Cd₃PClI₂ in Pm
functional: GGA-PBEsol
unit-cell edge length a: 7.043 Å
unit-cell parameter b: 4.361 Å
unit cell dimension c: 7.718 Å
volumetric mass density: 4.617 g/cm³
average nearest-neighbor distance: 2.599 Å
interaxial angle β in the conventional cell: 93.96 °

In3Al3P5As in Cm
functional: vdW-DF3-opt1
remark: doubtful: it includes the strain energy of another functional's geometry
formation energy from the elements: -0.40 eV per atom

cubic BaSi₂, (001) in-plane biaxial strain of +1.2%
functional: PBEsol+D3(BJ)-ATM+SOC
lowest zone-centre optic mode frequency (negative when imaginary): 57.07 cm-1

YHSeS in Pm
functional: optB88-vdW
formation energy from the elements: -1.36 eV per atom

Au in Fm-3m, +1.5% uniaxial strain along [001]
functional: GGA-PBEsol
ρλ figure of merit for basal-plane transport: 8.392 10⁻¹⁶ Ω m²
ρλ along the c-axis: 8.328 10⁻¹⁶ Ω m²

intermetallic Pd₃Cd₂ in I4/mmm
functional: PET-OMat-S (machine-learned potential)
cell volume per atom: 17.1 Å3/atom

Ba₂SiAl in R3m
functional: HISS
remark: doubtful: the cell's symmetry or starting geometry may have kept it from a lower structure
cell volume per atom: 37.6 Å3/atom

intermetallic CuSn in P6/mmm
functional: TM
cell volume per atom: 18.5 Å3/atom
experiment: CuSn (P63/mmc): volume 19.33 Å³/atom (diffraction)